DFT results

When the neutral Li_i defect in monoclinic AlVO4 (space group P2/c, #13) (24 atoms per supercell) is calculated with optB86b-vdW+U, the theoretical largest energy gap near the Fermi level is 1.008 eV and the theoretical HOMO-LUMO gap is 1.008 eV. We ran hybrid DFT (HSE06) on the Mo_W defect (site 1 of 2) in rhombohedral Sr3WO6 (space group R-3, #148) (1 out of 4) and found that its theoretical largest energy gap near the Fermi level is 4.172 eV and its theoretical HOMO-LUMO gap is 4.172 eV. We ran DFT-LDA on the Se_Te defect (4-fold site) in orthorhombic CsLaCdTe3 (space group Cmcm, #63) (1 out of 18) and found that its theoretical largest energy gap near the Fermi level is 1.476 eV and its theoretical HOMO-LUMO gap is 1.476 eV. We ran DFT (PBEsol) on the Zn_Au defect in a sheet of Au2BrI (12.5% Zn-doped) and found that its theoretical largest energy gap near the Fermi level is 0.804 eV and its theoretical HOMO-LUMO gap is 0.000 eV. We ran PBEsol+D3(BJ) on rhombohedral RbLaTl2I6 (space group R3, #146) and found that its theoretical largest energy gap near the Fermi level is 2.812 eV and its theoretical HOMO-LUMO gap is 2.812 eV. We ran evGW0@PBEsol on the Ge_C defect in monoclinic BaCO3 (space group P2_1/m, #11) (1 out of 8) and found that its theoretical largest energy gap near the Fermi level is 5.970 eV and its theoretical HOMO-LUMO gap is 5.970 eV. When the Zn_Bi defect in monoclinic YBiO3 (space group C2/c, #15) (1 out of 8) is calculated with hybrid DFT (HSE06), the theoretical largest energy gap near the Fermi level is 2.662 eV, the theoretical HOMO-LUMO gap is 1.484 eV, the total magnetic moment per cell is 1 μB and the maximum local spin moment is 0.330 μB. Experiment gives YBiO3 (defective fluorite-type cubic, Fm-3m) a smallest direct gap of 3.6 eV (film, spectroscopic ellipsometry and optical transmission). We ran hybrid DFT (HSE06) on a vanadium-on-molybdenum substitution (site 2 of 2) in a sheet of Nb2WMo2S10 (1 out of 4) and found that its theoretical largest energy gap near the Fermi level is 1.152 eV and its theoretical HOMO-LUMO gap is 0.000 eV.